Calculations on hexagonal Zn2MgO3 (P63mc) (+1% (10-10) biaxial strain) with PBE yield a lattice parameter c of 15.89 Å, a mass density of 4.515 g/cc, an average distance from each atom to its closest neighbor of 2.003 Å, a minimum distance from Mg to its nearest neighbors of 1.988 Å, a maximum distance from Mg to its first-shell neighbors of 2.009 Å and an εzz (z normal to the (10-10) plane) of -0.998 %.
As measured, Mg2Pb (Fm-3m) has a formation enthalpy of -52.72 kJ/mol, or -0.1821 eV/atom. With PET-OMAD-S (machine-learned potential), we obtain for Mg2Pb (Fm-3m) a ΔEf of -0.11 eV per atom.
Calculations on AgCu3Ni2Sn2 (Amm2) (-3% biaxial strain in the (010) plane) with r2SCAN yield a DOS near EF (about ±0.2 eV) of 0.425 states/eV per atom.
With SevenNet-0 (machine-learned potential), we obtain for Ta5TiC6 (C2/m) (-1.2% biaxial strain in the (001) plane) a volume per atom of 11.0 Å3/atom.
With r2SCAN, we obtain for orthorhombic CuScSTe (Pmm2) a ΔEf of -1.10 eV per atom.
Calculations on InGaN2 (Cm) (+3% uniaxial strain along [001]) with PBEsol yield a volume per atom of 13.5 Å3/atom.
With PBE+U, we obtain for monoclinic VTiHf2O8 (Cm) a magnetization M of 0.08 μ_B/atom.
Calculations on tetragonal Ga2AsSb (P-4m2) (lattice parameters set to In2AsSb values) with PET-OMat-S (machine-learned potential) (remark: without LO-TO splitting) yield a highest phonon wavenumber at q = 0 (without LO–TO splitting) of 174 cm-1.
Calculations on tetragonal RhZrSr3O7 (I4mm) with PBEsol yield a DOS near EF (about ±0.4 eV) of 0.374 states/eV per atom, a spin polarization near the Fermi level of -29.76 % and a largest local magnetic moment (spin contribution) of 0.569 μB.
With r2SCAN+D3(BJ), we obtain for trigonal As2AlB3N6 (P3m1) (1 GPa) a volume per atom of 10.5 Å3/atom.
Calculations on ThCr2Si2-type BaCo2As2 (I4/mmm) with SevenNet-0 (machine-learned potential) yield a volume per atom of 20.0 Å3/atom.
With r2SCAN, we obtain for trigonal LiSbS2 (P3m1) a hole effective mass (harmonic mean over directions) of 0.167 m_0.
With r2SCAN, we obtain for trigonal Nb2TaZrN4 (P3m1) a ΔEf of -1.41 eV per atom.
With r2SCAN, we obtain for Nb3AlC2 (P63/mmc) (-2% biaxial strain in the (0001) plane) a DOS near EF (about ±0.4 eV) of 0.214 states/eV per atom, an energy difference ΔE with respect to the unstrained lattice of 14.15 meV/atom and an avg. in-plane stress (+ = tension) of -9.047 GPa.
With SevenNet-0 (machine-learned potential), we obtain for tetragonal NbZrPb2O6 (P4/mmm) (+2% (001) biaxial strain) an energy difference ΔE with respect to the unstrained lattice of 10.67 meV/atom and an avg. in-plane stress (+ = tension) of 5.681 GPa.
With PET-OMAD-S (machine-learned potential), we obtain for rhombohedral Ga2In5SbAs6 (R3m) a single-crystal elastic constant C44 of 22.59 GPa.
With SevenNet-l3i5 (machine-learned potential), we obtain for rhombohedral GaInZn3O6 (R3m) (5 GPa) a volume per atom of 11.9 Å3/atom.
With PBE, we obtain for tetragonal ZnCdSe2 (I-42d) a mass density of 5.259 g/cc, an average distance from each atom to its closest neighbor of 2.538 Å, an a-axis lattice constant of 5.987 Å, a lattice parameter c of 11.83 Å and an average distance from the Se site to its 4 nearest neighbors of 2.586 Å.
With PET-OMAD-S (machine-learned potential), we obtain for monoclinic AlAgSeTe (Cc) (-2.4% (001) biaxial strain) an energy difference ΔE with respect to the unstrained lattice of 4.753 meV/atom and an avg. in-plane stress (+ = tension) of -1.208 GPa.
With SevenNet-l3i5 (machine-learned potential), we obtain for tetragonal PdPt2Fe6Mn (P4mm) (uniaxially strained by +1% along [001]) (remark: doubtful: it relaxed to a cell whose proportions differ from the given one's by over 8%) a volume per atom of 12.7 Å3/atom.
In experiments on unstrained S (Fddd), the highest zone-centre phonon is 476.8 cm⁻¹ (vibrational spectroscopy below 20 K). Calculations on trigonal S (P3221) (uniaxial ε_[1-100] = +3%, ε⊥ = 0) with PBE+D3(BJ) (remark: without LO-TO splitting) yield a highest phonon wavenumber at q = 0 (without LO–TO splitting) of 464 cm-1.
Measurements on Cu (Fm-3m) find a volume of 11.81 Å³/atom (diffraction). Calculations on hcp Cu with LDA yield a volume per atom of 11.0 Å3/atom.
With MACE-MPA-0 (machine-learned potential), we obtain for Pb2SSe (P4/mmm) (-2% uniaxial strain along [001]) an energy difference ΔE with respect to the unstrained lattice of 3.920 meV/atom and a uniaxial stress (tension positive) of -2.261 GPa.
Calculations on monoclinic Hg3S2Se (C2) with PBE+D3(BJ) yield a me* of 0.73 m_0.
Experiment gives MnFeAs (P-62m) a = 6.263, c = 3.544 Å (diffraction). With PBEsol, we obtain for MnFeAs (P-62m) an a-axis lattice constant of 6.208 Å, a lattice parameter c of 3.361 Å, a mass density of 8.245 g/cc, an average distance from each atom to its closest neighbor of 2.385 Å, a minimum distance from As to its nearest neighbors of 2.316 Å and a maximum distance from As to its first-shell neighbors of 2.529 Å.
With PBEsol, we obtain for monoclinic Al3La3N2O6 (Cm) (uniaxially strained by -1.2% along [001]) a volume per atom of 14.8 Å3/atom.
Calculations on NiAs-type MgTe (P63/mmc) (+2% biaxial (10-10) strain at constant perpendicular cell length) with PBEsol (remark: without LO-TO splitting) yield a highest phonon wavenumber at q = 0 (without LO–TO splitting) of 292 cm-1.
When CoLi2Cl4 (Cmmm) is measured, the ordered moment is 2.19 μB (for Co, in a crystal that orders only below 7 K, at 3.5 K, by neutron diffraction, on a powder). Calculations on orthorhombic CoLi2Cl4 (Cmmm) (-4.5% (001) biaxial strain) with HSE06 yield a largest local magnetic moment (spin contribution) of 2.678 μB.
Calculations on alpha-Ti with MACE-MPA-0 (machine-learned potential) (remark: without LO-TO splitting) yield a highest phonon wavenumber at q = 0 (without LO–TO splitting) of 115 cm-1.
In experiments on NaBO2 (R-3c), the formation enthalpy is -231.7 kcal/mol. Calculations on monoclinic NaBO2 (P21/c) with r2SCAN yield a ΔEf of -2.43 eV per atom.
Calculations on rhombohedral TiCo3K2F12 (R-3m) with PBE+U yield a volume per atom of 16.3 Å3/atom.
As measured, CaTiO3 (orthorhombic perovskite, Pnma) has a band gap of 3.46 eV. Calculations on CaTiO3 (R3m) with HSE06 yield a calculated E_gap of 3.89 eV.